ε1-Cu3Ge (Pmmn) was studied in r2SCAN meta-GGA, where its volume equals 12.4 Å^3/atom.
Within r2SCAN meta-GGA, Ba2Y2Sc6In4O3 (I-4m2) is found to have a density of 5.22 g cm⁻³, an E_compound − E_competing phases of 45 meV per atom, a crystal binding energy relative to isolated atoms of 4.67 eV per atom and a N(E_F) of 0.32 per eV per atom.
Within r2SCAN+U+rVV10, the (100) facet of PbBiMn2AlO8 (C2/m) is found to have a VBM depth below vacuum of 4.65 eV.
Within r2SCAN+rVV10, MnAt2 (P-3m1) is found to have a net spin moment of 0.00 μ_B/atom.
Rb2CdZnH2Te2 (P2_1/m) (carriers: holes) was studied in HSE06 hybrid DFT, where its HSE06 hole effective mass along the lightest direction equals 0.27 m₀, its assured hole density-of-states effective mass (HSE06) equals 2.45 m₀, its hole Fermi surface complexity factor (HSE06) equals 6.5, its assured hole complexity factor calculated with the HSE06 hybrid functional equals 5.6 and its smallest HSE06-calculated vertical energy distance from the hole band to the next band near the VB edge equals 0.10 eV.
Li4WO5 (P-1) was studied in r2SCAN meta-GGA, where its density equals 5.47 g cm⁻³, its E_compound − E_competing phases equals -48 meV per atom and its crystal binding energy relative to isolated atoms equals 5.24 eV per atom.
The (11-20) facet of Zr6ZnSb2 (P-62m) was studied in r2SCAN meta-GGA, where its surface formation energy equals 1.68 J m-2.
Hf4TaC5 (R-3m) was studied in DFT (PBEsol), where its volume equals 11.9 Å^3/atom.
Sc4Ta2C5 (P2/m) was studied in r2SCAN meta-GGA, where its modulus of rigidity (G) equals 133 GPa and its Young's modulus equals 320 GPa.
Within r2SCAN+rVV10, GdBi11Ge12Te36 (P321) is found to have a volume of 34.1 Å^3/atom.
Within HSE06 hybrid DFT, TaCu3Po3Se (Cm) is found to have a computed VBM–CBM gap of 0.85 eV.
Within r2SCAN+rVV10, CsTaWN4 (I-4) is found to have a formation energy per atom of -0.86 eV per atom.
Cs2Sc3O2N2 (P-3m1) was studied in r2SCAN+rVV10, where its formation energy per atom equals -2.27 eV per atom.
Within r2SCAN meta-GGA, Ta2Ni23CuIn4Te4 (Amm2) is found to have an incompressibility of 143 GPa.
Within r2SCAN+rVV10, BaSrO2 (R-3m) is found to have an incompressibility of 86 GPa.
YbTi8O6 (C2/m) was studied in r2SCAN meta-GGA (remark: the magnetic order is undecided), where its net spin moment equals 0.00 μ_B/atom.
Within RPBE, the (001) surface of Fe3Au2 (I4/mmm) (slab: large) is found to have an adsorption energy of atomic fluorine at the GGA-RPBE level of 0.72 eV.
When As2Te3 (alpha, monoclinic, C2/m) is measured, the band gap is 0.46 eV. Within HSE06 hybrid DFT, beta-As2Te3 (R-3m) is found to have a computed direct gap E_g^dir of 0.60 eV.
Sc11V8C19 (R3m) was studied in r2SCAN meta-GGA (remark: the magnetic order is undecided), where its net spin moment equals 0.01 μ_B/atom.
The (100) facet of Cu2WO4 (C2) (on: cation) was studied in r2SCAN meta-GGA, where its energy change upon CO adsorption on a metal or metalloid ion equals -1.42 eV, its energy change upon H2O adsorption on a metal or metalloid ion equals -0.59 eV and its CO adsorption energy minus H2O adsorption energy on a metal/metalloid cation equals -0.83 eV.
Within r2SCAN meta-GGA, the (12-32) surface of PbGe51 (R3) is found to have a surface formation energy of 1.11 J m-2.
Mn5Pt6Sb5 (I-4) was studied in r2SCAN meta-GGA, where its incompressibility equals 116 GPa.
HfPt5In (P4/mmm) was studied in DFT-LDA, where its formation energy per atom equals -0.77 eV per atom.
Li8TlBi2InO12 (P2) was studied in r2SCAN meta-GGA, where its computed direct gap E_g^dir equals 0.97 eV.
Within r2SCAN+rVV10, Ni2SnSb (P-6m2) is found to have a volume of 16.8 Å^3/atom.
Ta3Be2Si (Cmcm) was studied in r2SCAN meta-GGA, where its formation energy per atom equals -0.51 eV per atom.
Re9Al8Si10 (P4/nmm) was studied in r2SCAN meta-GGA, where its density equals 9.96 g cm⁻³, its E_compound − E_competing phases equals 21 meV per atom, its crystal binding energy relative to isolated atoms equals 5.79 eV per atom and its N(E_F) equals 0.15 per eV per atom.
Within the study of adsorption in HSE06+D4 (starting from r2SCAN's structures), the (001) facet of Pd2Cd2Al (I4/mmm) is found to have an energy of adsorption of oxygen from D4-corrected HSE06 of 0.95 eV.
Al2VTe4 (Cmmm) was studied in r2SCAN+rVV10, where its computed VBM–CBM gap equals 0.70 eV.
Within r2SCAN meta-GGA, Na2Sb2HTe2O12F (Imm2) is found to have a formation energy per atom of -1.49 eV per atom.
Mg3BSb3 (P63/m) was studied in r2SCAN+rVV10, where its computed VBM–CBM gap equals 1.16 eV.
Experiment gives TlAgTe2 (I-4m2) a volume of 29.23 Å³/atom (diffraction). TlAgTe2 (P4/nmm) was studied in r2SCAN+rVV10, where its volume equals 29.4 Å^3/atom.